First-principles data

Formula  Symmetry  Case  experiment  Method  Remark  Computed band gap [eV]
titanium orthosilicate  Cmmm  -  -  HSEsol  -  2.54
MoW3S5Se3  Pm  under 8 GPa  -  GW (G0W0@PBE)  -  0.88
NaRbGeF6  P3m1  -  -  WC  -  5.76
Cd3HgS3Se  P3m1  -  -  SCAN  -  0.62
arsenic pentafluoride  I4/m  -0.5% isotropic strain within the (001) plane  -  GW (G0W0@PBE)  -  7.70
Nb7HfC2N6  Pmm2  under 5 GPa  -  DFT-PBE  -  0.00
AlBN2  P-6m2  -  -  PBE+D3(BJ)  -  2.25
NbTaLiAgO6  R3  ε_[0001] = -1%, uniaxial  -  DFT-PBE  -  2.28
Zr3TiS8  Amm2  -  -  HSE06+D3(BJ)-ATM  -  1.28
MoSSe  P-6m2  -  MoSSe (P3m1): optical gap = 1.68 eV (film, 1 layer, photoluminescence)  HSE06@PBE  -  1.18
Mo4SSeTe6  Pm  ε_[010] = -0.5%, uniaxial  -  GLLB-SC  -  0.65
Na2K2OI2  I4/mmm  -  -  DFT-PBEsol  -  1.43
TaBiPb2O6  Pmm2  -  -  rVV10  -  1.24
indium(I) sulfide  Pn-3m  -  -  HSEsol  -  0.00
Ti2WHfO8  Cmmm  -  -  HSEsol  -  0.00
Cu2Ir  I4/mmm  -  -  revPBE  -  0.00
Sn3Zr2Se10  C2/m  +3% isotropic strain within the (100) plane  -  r2SCAN+rVV10  doubtful: so small a gap may close between the k-points  0.02
ZrSnS4  P-4m2  at 1 GPa  -  DFT-PBEsol  -  0.00
AlBSb2  Pmma  under 3 GPa  -  hybrid DFT (HSE06)  -  0.00
BFO  R3c  under 5 GPa  -  WC  -  0.80
TiZr2HfS8  Pmm2  -  -  hybrid DFT (HSE06)  -  0.00
ScGe2SbTe5  P3m1  (0001) in-plane biaxial strain of -3%, no out-of-plane cell relaxation  -  rev-vdW-DF2  doubtful: the gap is so narrow that the bands may be crossed or inverted  0.13
Sn2Cs2Cl3I3  Pmmm  -  -  DFT (r2SCAN)  -  0.45
SiGe2N4  P21/m  -  -  hybrid DFT (HSE06)  -  4.52